Calculated properties

SrCaMg4 (P63mc) was studied in PBEsol, where its E_form equals -0.11 eV atom⁻¹.
Ru2N (R-3m) was studied in PBEsol, where its E_form equals 0.43 eV atom⁻¹.
Fe₂Ni₃ (#12) was studied in PET-OMat-S (machine-learned potential), where its E_form equals -0.02 eV atom⁻¹.
Within r²SCAN, CaYScTe₂Se₂ (#10) (remark: doubtful: it includes the strain energy of another functional's geometry) is found to have an E_form of -1.88 eV atom⁻¹.
Within WC, CdZnO₂ (#156) (remark: doubtful: it includes the strain energy of another functional's geometry) is found to have an E_form of -1.16 eV atom⁻¹.
Within RPBE, a freestanding sheet of Sc₃Sb₅Te₁₂ (remark: doubtful: it includes the strain energy of another functional's geometry) is found to have an E_form of -0.54 eV atom⁻¹.
Within SCAN, rock salt PbS (remark: doubtful: it includes the strain energy of another functional's geometry) is found to have an E_form of -0.63 eV atom⁻¹. As measured, it has a formation enthalpy of -100 kJ/mol, or -0.518 eV/atom (298 K).
Within SevenNet-0 (machine-learned potential), MgZnNF (#187) is found to have an E_form of -1.23 eV atom⁻¹.
Within PET-OMat-S (machine-learned potential), Ta3NbP4 (C2) is found to have an E_form of -0.94 eV atom⁻¹.
PbBi (#225) was studied in LDA (remark: doubtful: it includes the strain energy of another functional's geometry), where its E_form equals 0.08 eV atom⁻¹.
W₃Mo₂N₅ (#8) was studied in r²SCAN, where its E_form equals -0.27 eV atom⁻¹.
K₂AuBi (#63) was studied in PBE, where its E_form equals -0.44 eV atom⁻¹.
Within r²SCAN, Ba₄TiFeTa₂O₁₂ (#139) is found to have an E_form of -3.17 eV atom⁻¹.
Within PBEsol, Fe₄SbAs₃S₄ (#1) is found to have an E_form of -0.56 eV atom⁻¹.
VRu₂IrO₈ (#6) was studied in LDA, where its E_form equals -1.65 eV atom⁻¹.
chalcopyrite CaGeN₂ was studied in vdW-DF-C09, where its E_form equals -1.02 eV atom⁻¹.
RuPt (P-6m2) was studied in r²SCAN, where its E_form equals 0.14 eV atom⁻¹.
Within SCAN, KNa₃Te₂O₆ (#147) is found to have an E_form of -1.63 eV atom⁻¹.
Within r²SCAN, HgZn₃Te₂Se₂ (#8) is found to have an E_form of -0.53 eV atom⁻¹.
Al₂CS (#160) was studied in PET-MAD-S 1.6+D3(BJ) (machine-learned potential), where its E_form equals -0.63 eV atom⁻¹.
FeCoB (#69) was studied in MACE-MPA-0 (machine-learned potential), where its E_form equals -0.27 eV atom⁻¹.
Ge₂CO₂ (#119) was studied in LDA (remark: doubtful: it includes the strain energy of another functional's geometry), where its E_form equals -0.83 eV atom⁻¹.
Within PET-OMAD-S (machine-learned potential), PdAu (P4/nmm) is found to have an E_form of -0.05 eV atom⁻¹.
A freestanding sheet of GeBi₂Te₄ (#160) (1 layer) was studied in vdW-DF2 (remark: doubtful: it includes the strain energy of another functional's geometry), where its E_form equals -0.10 eV atom⁻¹.
Within MACE-MPA-0 (machine-learned potential), Ni₃In₂Bi₂ (#12) is found to have an E_form of -0.04 eV atom⁻¹.
Within r²SCAN, HfTiO₄ (#125) (remark: doubtful: it includes the strain energy of another functional's geometry) is found to have an E_form of -3.60 eV atom⁻¹. In experiments on HfTiO4 (orthorhombic alpha-PbO2 type, disordered, Pbcn), the formation enthalpy is -2034 kJ/mol (powder, 298 K, oxide-melt solution calorimetry with tabulated oxide enthalpies).
RbW₂O₆ (#227) was studied in PBEsol, where its E_form equals -2.21 eV atom⁻¹.
Within PBE, TaNb₃Bi₄ (#5) is found to have an E_form of 0.34 eV atom⁻¹.
Within r²SCAN+D3(BJ), α-quartz GeO₂ (remark: doubtful: it includes the strain energy of another functional's geometry) is found to have an E_form of -1.77 eV atom⁻¹. Measurements on it find a formation enthalpy of -537.6 kJ/mol, or -1.857 eV/atom (hexagonal).
CaCdS₂O₈ (#38) was studied in revPBE+D3(BJ) (remark: doubtful: it includes the strain energy of another functional's geometry), where its E_form equals -1.81 eV atom⁻¹.
In₄P₃N (#215) was studied in PBE, where its E_form equals -0.06 eV atom⁻¹.
Within PET-OMAD-S (machine-learned potential), HfMoAs₄ (#8) is found to have an E_form of -0.53 eV atom⁻¹.